formula; symmetry; case; functional; remark; result; measured
SnSi3C4; P3m1, trigonal; under +1.5% of biaxial strain in the (0001) plane (on the ordered crystal's own axes); rSCAN; -; "calculated largest spacing between adjacent energy levels near the Fermi level 1.555 eV; calculated energy separation between the highest filled and lowest empty states 1.555 eV"; -
SnGa4Se7; Pc, monoclinic; -; HSE06@PBE; -; "calculated largest spacing between adjacent energy levels near the Fermi level 2.486 eV; calculated energy separation between the highest filled and lowest empty states 2.486 eV"; band gap 2.55 eV (monoclinic, single crystal)
GeSiO4; P-421m; -; PBE0@PBE; -; "calculated largest spacing between adjacent energy levels near the Fermi level 5.482 eV; calculated energy separation between the highest filled and lowest empty states 5.482 eV"; -
lithium hexafluoroniobate; R-3, rhombohedral; -; HSE06@PBE; -; "calculated largest spacing between adjacent energy levels near the Fermi level 8.103 eV; calculated energy separation between the highest filled and lowest empty states 8.103 eV"; -
MgZn3O4; I-42m, tetragonal; indium incorporated on the zinc sublattice (In_Zn) (site 2 of 2), 1 in 12; r2SCAN meta-GGA; -; "calculated largest spacing between adjacent energy levels near the Fermi level 1.428 eV; calculated energy separation between the highest filled and lowest empty states 0.000 eV"; Mg0.25Zn0.75O (alloy, wurtzite, P63mc): band gap 3.8 eV (film, 300 K, optical absorption)
wurtzite zinc sulphide; -; aluminum incorporated on the zinc sublattice (Al_Zn), 1 in 18; HSE06+D3(BJ); -; "calculated largest spacing between adjacent energy levels near the Fermi level 3.112 eV; calculated energy separation between the highest filled and lowest empty states 0.000 eV; net spin magnetisation per cell 0.999 μ_B; largest local magnetic moment (spin contribution) 0.021 μ_B"; undoped ZnS (2H, P63mc): band gap 3.91 eV (2 K, gap at Gamma)
antifluorite magnesium germanide; Fm-3m, cubic; neutral vacant magnesium site (Va_Mg), 24-atom cell; PBE0; doubtful: the moment doesn't fit the electron count, so bands are partly filled on this k-mesh; "calculated largest spacing between adjacent energy levels near the Fermi level 0.439 eV; calculated energy separation between the highest filled and lowest empty states 0.000 eV; net spin magnetisation per cell 0.750 μ_B; largest local magnetic moment (spin contribution) 0.090 μ_B"; undoped Mg2Ge (antifluorite, Fm-3m): band gap 0.54 eV (298 K)
SiGe; R-3m, rhombohedral; -; PBE+D3(BJ); -; "calculated largest spacing between adjacent energy levels near the Fermi level 0.421 eV; calculated energy separation between the highest filled and lowest empty states 0.421 eV"; Si0.5Ge0.5 (alloy, amorphous): optical gap 1.45 eV (film, hydrogenated a-Si,Ge:H, about 50 at.% Ge, glow discharge, Tauc plot)
LaYNb2O8; C2; -; DFT (PBE); -; "calculated largest spacing between adjacent energy levels near the Fermi level 3.616 eV; calculated energy separation between the highest filled and lowest empty states 3.616 eV"; -
β-silicon nitride; -; neutral nitrogen self-interstitial (N_i), 28-atom cell; HSE06@PBE; doubtful; calculated largest spacing between adjacent energy levels near the Fermi level 2.227 eV; undoped Si3N4 (amorphous): band gap 5.0 eV (approximate value)
Hg2ZnTeS2; Cm, monoclinic; -; HSE06+D3(BJ); -; "calculated largest spacing between adjacent energy levels near the Fermi level 0.788 eV; calculated energy separation between the highest filled and lowest empty states 0.788 eV"; -
MgZnO2; R-3m, rhombohedral; -; r2SCAN meta-GGA; -; "calculated largest spacing between adjacent energy levels near the Fermi level 3.359 eV; calculated energy separation between the highest filled and lowest empty states 3.359 eV"; Mg0.5Zn0.5O (alloy): band gap 4.5 eV (film, metastable solid solution)
GeSi9; Cm, monoclinic; phosphorus incorporated on the silicon sublattice (P_Si) (site 1 of 5), 1 in 27; DFT-LDA; doubtful: the k-points may have missed a band edge, or a crossing of bands; "calculated largest spacing between adjacent energy levels near the Fermi level 0.408 eV; calculated energy separation between the highest filled and lowest empty states 0.000 eV"; -
In3Ga2N5; Cm; Zr substituting for In (site 1 of 3), 1 in 9; AM05; -; "calculated largest spacing between adjacent energy levels near the Fermi level 0.591 eV; calculated energy separation between the highest filled and lowest empty states 0.000 eV"; -
GeCrTe3; -; ultrathin sheet; HSE06 hybrid DFT; -; "calculated largest spacing between adjacent energy levels near the Fermi level 1.145 eV; calculated energy separation between the highest filled and lowest empty states 1.145 eV; largest local magnetic moment (spin contribution) 3.451 μ_B"; -
ZnSn3O4; I4mm, tetragonal; aluminum incorporated on the zinc sublattice (Al_Zn), 1 in 4; DFT-LDA; -; "calculated largest spacing between adjacent energy levels near the Fermi level 1.107 eV; calculated energy separation between the highest filled and lowest empty states 0.000 eV"; -